{"compound": "Ti3Pd5", "space_group": "#123", "system": "(110) face, 7.0 Å film", "method": "PBE", "work function [eV]": 4.39}
{"compound": "α-tin monoxide", "method": "LDA", "density of states within about 0.2 eV of the Fermi level [states/eV per atom]": 0.065}
{"compound": "GaAlSb2", "space_group": "R3m", "system": "(11-20) surface, 13.2 Å film", "method": "PBE", "surface energy [J/m²]": 0.50}
{"compound": "AgAl5", "space_group": "#10", "system": "B_Al center (next to 1 Ag and 11 Al), 1 in 30", "method": "LDA", "lattice constant a [Å]": 4.812, "lattice constant b [Å]": 2.891, "lattice constant c [Å]": 6.794, "mean distance from the doped site to its 12 nearest neighbours [Å]": 2.785, "change in volume per atom [%]": -0.705}
{"compound": "Al", "system": "(0001) film, about 12 Å thick, with Ge for the outermost Al", "method": "PBE", "work function [eV]": 4.17}
{"compound": "InAlP2", "space_group": "#115", "system": "neutral Cu_i center, 32-atom cell, from the pure elements", "method": "WC", "remark": "doubtful: it includes the strain energy of another functional's geometry", "defect formation energy [eV]": 1.59}
{"compound": "Al4N3F3", "space_group": "#5", "system": "(100) face, 16.4 Å film", "method": "HSE06@PBE", "calculated band gap [eV]": 2.90}
{"compound": "Hf2Au", "space_group": "#139", "method": "PBE", "volume [Å³ per atom]": 20.5, "experimental value": "volume 20.19 Å³/atom (diffraction)"}
{"compound": "NiCu2", "space_group": "Immm", "system": "(010) surface, 8.8 Å film", "method": "WC", "surface energy [J/m²]": 2.46}
{"compound": "HgTiO2Cl2", "system": "sheet", "method": "PBE", "lattice constant a [Å]": 3.420, "lattice constant b [Å]": 3.753, "mean distance to the nearest neighbour [Å]": 2.191, "height between the outermost atoms [Å]": 6.147, "mean distance from Hg to its 6 nearest neighbours [Å]": 2.575}
{"compound": "FeB-type titanium monosilicide", "space_group": "#62", "system": "(010) face, 10.9 Å film", "method": "r²SCAN", "work function [eV]": 3.94}
{"compound": "WTiNbVO8", "space_group": "#6", "method": "PBEsol", "net moment [μB per atom]": 0.17}
{"compound": "Al5P2As3", "space_group": "#119", "system": "(100) face, 4.0 Å film", "method": "PBEsol", "surface energy [J/m²]": 0.72}
{"compound": "wurtzite gallium phosphide", "system": "neutral P_Ga center, 36-atom cell", "method": "GLLB-SC", "calculated widest gap near the Fermi level [eV]": 0.498, "calculated gap between filled and empty levels [eV]": 0.498, "experimental value": "GaP (P63mc): band gap 2.19 eV (nanostructure, film, 10 K, photoluminescence excitation)"}
{"compound": "SiGe7", "space_group": "P-43m", "system": "Al substituting for Ge (next to 4 Ge), 1 in 56", "method": "PET-OMat-S (machine-learned potential)", "substitution energy [eV]": 0.20}
{"compound": "Na2S", "space_group": "Pnma", "system": "neutral Na interstitial, 24-atom cell, S-rich", "method": "PBE+D3", "remark": "doubtful: it includes the strain energy of another functional's geometry", "defect formation energy [eV]": 3.87}